Calculated properties

RuPt (P4/mmm) (under +4.5% shear between [100] and [001]) was studied in DFT (PBEsol), where its min. optical phonon freq. at Γ (imag. as negative) equals 146.9 cm⁻¹. CaCuAl (P4/nmm) was studied in PET-MAD-S 1.6 (machine-learned potential), where its second-order elastic constant C44 equals 38.55 GPa, its νH equals 0.241, its polycrystalline P-wave velocity equals 4.970 km s⁻¹, its polycrystalline shear wave velocity equals 2.904 km s⁻¹ and its elastic-constant Debye temperature TD equals 347.3 K. CrNi3S4 (P-43m) was studied in BEEF-vdW, where its E_f equals -0.55 eV per atom. CaAuHg3 (I4mm) was studied in DFT-LDA, where its DOS within ~0.2 eV of EF equals 0.454 states/eV per atom. Within r2SCAN meta-GGA, BaAuO4 (P-1) is found to have a V/N of 15.9 Å^3/atom. Within SevenNet-l3i5 (machine-learned potential), Hf2MnRh (P4/mmm) (-0.8% [110] uniaxial strain) (remark: without LO-TO splitting) is found to have an ω_max(Γ) of 193 cm⁻¹. lithium niobite (LiNbO2) was studied in evGW@r²SCAN, where its computed minimum vertical band gap equals 2.735 eV. YNbO4 (Cmmm) was studied in HSE06 hybrid DFT, where its computed band gap equals 3.88 eV. Experimentally, YNbO4 (monoclinic fergusonite, C2/c) has a band gap of 4.56 eV (powder, 300 K, diffuse reflectance). Mg2Co3Ga (R-3m) (+2% biaxial strain parallel to (0001)) was studied in MN15-L, where its DOS within ~0.2 eV of EF equals 0.435 states/eV per atom, its spin polarisation near the Fermi level equals -40.32 % and its maximum atom-resolved spin moment equals 1.860 μB. Within PET-OMat-S (machine-learned potential), Te (P3_121) (ε = +1% along [0001], all other strain components zero) (remark: without LO-TO splitting) is found to have an ω_max(Γ) of 134 cm⁻¹. Experiment gives unstrained Te (P3221) a highest zone-centre phonon of 141 cm⁻¹ (Raman at room temperature). Cs2Li2SeTe (P4mm) was studied in HSE06 hybrid DFT, where its V/N equals 32.3 Å^3/atom. LuRh3B2 (P6/mmm) was studied in r2SCAN meta-GGA, where its intrinsic resistivity at 300 K equals 36.3 μΩ-cm. Within HSE06 hybrid DFT, TaMoSi2 (Pmm2) is found to have a DOS within ~0.2 eV of EF of 0.424 states/eV per atom and an average vF of 5.541 10⁵ m/s. V2Al3Zn3 (C222) was studied in MACE-MPA-0 (machine-learned potential), where its elastic-constant Debye temperature TD equals 411.8 K. HfZr2 (P6/mmm) (-0.5% biaxial strain parallel to (0001)) was studied in r2SCAN meta-GGA, where its DOS within ~0.2 eV of EF equals 0.694 states/eV per atom, its average vF equals 3.896 10⁵ m/s, its total energy per atom referenced to zero strain equals 0.849 meV atom⁻¹ and its ⟨σ∥⟩ (tension positive) equals -1.217 GPa. Al2In2NP3 (Cm) was studied in r²SCAN+SOC, where its E_f equals -0.44 eV per atom. Li2TaNbO4 (P-3m1) (superlattice period 2 + 2) was studied in r2SCAN meta-GGA, where its directionally averaged lattice thermal conductivity κL at 300 K equals 19.97 W/(m·K), its κL (⊥ c, 300 K) equals 28.22 W/(m·K), its κL,c(300 K) equals 3.465 W/(m·K) and its mean phonon thermal conductivity κph at 300 K, excluding phonon-isotope scattering equals 20.22 W/(m·K). Within vdW-DF-cx, Sr2Zn3 (P-3m1) is found to have a V/N of 27.1 Å^3/atom. Within optB88-vdW, SnSe (I4/mmm) (under 2 GPa pressure) is found to have a V/N of 27.7 Å^3/atom. As measured, SnSe (Fm-3m) at ambient pressure has a volume of 27.27 Å³/atom (diffraction). NbRhCo2Ni2 (Imm2) was studied in r²SCAN+rVV10, where its computed band gap equals 0.00 eV. NaIH6 (R-3m) was studied in HSE06 hybrid DFT, where its min. optical phonon freq. at Γ (imag. as negative) equals 66.18 cm⁻¹. YScCdAg (F-43m) was studied in rSCAN, where its DOS within ~0.2 eV of EF equals 0.765 states/eV per atom and its average vF equals 4.313 10⁵ m/s. Within DFT-LDA, Li2O (Fm-3m) is found to have a Hill-averaged shear modulus GH of 78.08 GPa, a polycrystalline Young's modulus (Hill) of 183.4 GPa, a second-order elastic constant C11 of 225.9 GPa, a second-order elastic constant C12 of 27.80 GPa, a second-order elastic constant C44 of 66.55 GPa and a νH of 0.174. Experimentally, it has a Young's modulus of 140 GPa (ceramic), a C11 of 202 GPa (300 K, inelastic neutron scattering), a C12 of 21.5 GPa (300 K, inelastic neutron scattering) and a C44 of 67 GPa. Within r2SCAN meta-GGA, B4P2AsSb (Pmm2) is found to have a min. optical phonon freq. at Γ (imag. as negative) of 141.9 cm⁻¹, a directionally averaged lattice thermal conductivity κL at 300 K of 182.1 W/(m·K) and a mean phonon thermal conductivity κph at 300 K, excluding phonon-isotope scattering of 218.4 W/(m·K).